crystal; symmetry; system; method; bulk modulus B0 [GPa]; expt.
TiS2; P-3m1; on the lattice of HfS2; DFT-LDA; 16; unstrained TiS2 (P-3m1): bulk modulus 45.9 GPa
LiGa3; Pm-3m; -; BLYP; 30; -
hcp La; P63/mmc; -; GGA-PBE; 26; La (dhcp, P63/mmc): bulk modulus 24.3 GPa
InSc₂N₃; #139; -; r2SCAN meta-GGA; 202; -
L12 PtNi₃; #221; -; GGA-PBEsol; 238; -
4H-CdI₂; -; -; rVV10; 20; CdI2 (phase not stated): bulk modulus 17.4 GPa
ordered Ta₀.₅Nb₀.₅Mo; #44; -; PET-OMat-S (machine-learned potential); 218; -
Au₂Cu₂In₃Sn; #25; -; PET-OMat-S (machine-learned potential); 68; -
LiRhZn₂; #225; -; GGA-PBEsol; 119; -
B1 ScN; -; cell parameters taken from HfN; rev-vdW-DF2; 196; ScN (Fm-3m): bulk modulus 221 GPa (powder, synchrotron XRD in a diamond anvil cell to 53.9 GPa)
Ba₄ZrSnO₈; #12; -; SevenNet-0 (machine-learned potential); 98; -
w-InN; -; -; GGA-PBEsol; 136; bulk modulus 139 GPa (wurtzite, from measured elastic constants)
Pb2Si4C3Ge3; P3m1; -; PET-OMAD-S (machine-learned potential); 90; -
ordered NbAs₀.₂₅P₀.₇₅; #8; -; PET-OMAD-S (machine-learned potential); 172; -
Al8BSi5; R-3m; -; PET-OMat-S (machine-learned potential); 67; -
CdVO2Se; P4/mmm; -; PET-OMat-S (machine-learned potential); 99; -